ordered Mg$_{0.5}$Zn$_{0.5}$O in P4/nmm
functional: r²SCAN
computed E$_{g}$: 2.72 eV
lab value: Mg0.5Zn0.5O (alloy, P63mc): band gap = 4.5 eV (film)

Pd$_{4}$Au$_{3}$Sn$_{2}$(100) in C2/m, d$_{slab}$ = 8.4 Å
functional: r²SCAN+SOC
computed E$_{g}$: 0.00 eV

Ag$_{3}$ScAl$_{2}$O$_{6}$ in C2/m
functional: PBEsol
computed E$_{g}$: 1.68 eV

BaAl$_{2}$O$_{4}$ in P6$_{3}$22
functional: M08-SO
computed E$_{g}$: 7.41 eV
lab value: BaAl2O4 (P63): optical gap = 6.5 eV (roughly, at 10 K, by ultraviolet excitation spectroscopy, on a powder)